First-principles data

SnSiO4 in Cmmm, (010) surface, 12.9 Å film / DFT (r2SCAN) / calculated E_gap 2.2 eV
Ti2CoMgO6 in No. 146 / DFT (LDA) (remark: doubtful: it includes the strain energy of another functional's geometry) / formation enthalpy -2.8 eV per atom
CuCaF4 in No. 140, S(F), substituted fraction x = 1/16 / SevenNet-0 (machine-learned potential) / substitution energy 4.1 eV
Sc6InGa2N9 in P-31m / DFT-PBE / cell volume per atom 11 Å^3/atom
ruthenium (Ru) in No. 225, (1 1 1) surface, film 13.0 angstroms in thickness / EAM (force field) / E_surf 2.7 J m-2
Cu6Br2FI3 in P31m / DFT-PBEsol / frequency of the highest optical mode at Γ in the computed cell 301.1 cm⁻¹
hafnium titanate (HfTiO4) in No. 26, neutral v(Hf), 24 atoms per supercell / DFT-PBEsol / total spin magnetic moment of the cell 2 μ_B
hexagonal tungsten mononitride in No. 187, (11-20) surface, film 7.1 angstroms in thickness / DFT-PBEsol / E_surf 2.1 J m-2
TiHfCuSb3 in No. 25, neutral Cu(i), 24 atoms per supercell / DFT (LDA) / density of electronic states g(E) within roughly 0.4 eV on either side of the Fermi level 0.591 states/eV per atom
hcp Sr in P63/mmc, (10-10) surface, 3.6 Å film / DFT-PBEsol / density of electronic states g(E) within roughly 0.2 eV on either side of the Fermi level 1.594 states/eV per atom
Ga4Al2PN5 in No. 1 / DFT (r2SCAN) (remark: doubtful: it includes the strain energy of another functional's geometry) / formation enthalpy -0.7 eV per atom
Ga2BAs3 in No. 44, (1 0 0) surface, film 7.6 angstroms in thickness / DFT (r2SCAN) (remark: doubtful: it includes the strain energy of another functional's geometry) / E_surf 0.7 J m-2
Sn4S6TeSe in Cm / DFT-PBE / cell volume per atom 26 Å^3/atom
Cs2CdHgCl6 in Fm-3m / DFT (LDA) (remark: doubtful) / directionally averaged hole effective mass (harmonic mean) 0.468 mₑ
CoFeB2 in No. 31, (1 0 0) surface, film 9.0 angstroms in thickness / DFT (r2SCAN) (remark: doubtful) / WF 5.0 eV
Sn4S3Se5 in No. 1, Cl(S) (site 3 of 3), substituted fraction x = 1/6 / PBE+D3 / calculated maximum gap around the Fermi energy 0.462 eV / calculated occupied-unoccupied gap 0.000 eV
fergusonite YNbO4 in C2/c, neutral O vacancy (3-fold site), 24-atom cell / HSE06+D3(BJ)-ATM / calculated maximum gap around the Fermi energy 3.249 eV / calculated occupied-unoccupied gap 1.857 eV [lab value: undoped YNbO4 (monoclinic fergusonite, C2/c): band gap = 4.56 eV (powder, 300 K, diffuse reflectance)]
vanadium-gallium (V3Ga) in No. 65, (0 1 0) surface, film 4.2 angstroms in thickness / DFT-PBE / average nearest-neighbor distance 2.430 angstrom / geometric slab thickness excluding atomic radii 2.357 angstrom / shortest nearest-neighbor distance 2.352 angstrom
AlGaMg3O6 in No. 160, neutral Al(i), 44-atom supercell, elemental reference states / SevenNet-0+D3(BJ) (machine-learned potential) / formation energy E_f 1.6 eV
antimony tribromide (SbBr3) in No. 148, Sn(Sb), substituted fraction x = 1/8 / r2SCAN+D3(BJ) / cell parameter a 7.101 angstrom / unit-cell edge length c 19.10 angstrom / average bond length at the dopant site (6 nearest neighbors) 2.811 angstrom / volumetric strain based on volume per atom -2.292 %
Cd12S10TeSe in No. 1 / Stillinger-Weber (force field) / G_Hill 37.86 GPa / Hill Young's modulus EH 93.47 GPa / frequency of the highest optical mode at Γ in the computed cell 376.2 cm⁻¹ / excess enthalpy over a mechanical mixture of Cm Cd6S5Se and Cm Cd6S5Te 0.723 meV atom⁻¹ / Poisson's ratio (Hill) 0.234 / vL (polycrystal) 4.653 km/s
cubic SrF2 in Fm-3m, (110) surface, 4.1 Å film / DFT (r2SCAN) / IP 7.4 eV [lab value: SrF2 (Fm-3m): ionisation energy = 10.96 eV (printed as work function, Fermi energy plus half the gap)]
InScYN3 in No. 44 / DFT-PBE / lowest optical phonon frequency at Γ (imaginary shown as negative) 113.1 cm⁻¹ / average high-frequency dielectric constant 9.580 / long-wavelength refractive index n∞ averaged over polarisation directions 3.095
Ti2CaSrO6 in No. 225 / DFT-PBEsol / average high-frequency dielectric constant 6.340
nickel disilicide (NiSi2) in No. 225, (1 1 0) surface, film 7.7 angstroms in thickness / DFT (LDA) (remark: doubtful: it includes the strain energy of another functional's geometry) / E_surf 1.5 J m-2
GaInN2 in No. 115 / GFN1-xTB (tight binding) / cell volume per atom 15 Å^3/atom
Sn2Zn2GeO8 in No. 12 / MACE-MPA-0 (machine-learned potential) / G_Hill 30.05 GPa / Hill Young's modulus EH 76.41 GPa / Poisson's ratio (Hill) 0.271 / vL (polycrystal) 4.235 km/s / transverse wave speed cT in a polycrystalline solid 2.372 km/s / θD from elastic constants 329.2 K
NiPtSi2 in No. 31, (1 0 0) surface, film 7.0 angstroms in thickness / DFT-PBE / average nearest-neighbor distance 2.320 angstrom / geometric slab thickness excluding atomic radii 5.289 angstrom / shortest nearest-neighbor distance 2.245 angstrom
CuMn3C in No. 166 / DFT-PBE / net spin moment 1.4 μB/atom
NiPtGeSi in No. 31, (1 0 0) surface, film 7.1 angstroms in thickness / DFT-PBEsol / total DOS at the Fermi energy 0.383 states/eV per atom
ZrHfS4 in No. 12, nanosheet, 1L / optB88-vdW / calculated minimum vertical band gap 1.198 eV
rhombohedral LaAlO3 in R-3c, Sc substituting for Al, 1 in 8 / SevenNet-0 (machine-learned potential) / substitution energy -0.7 eV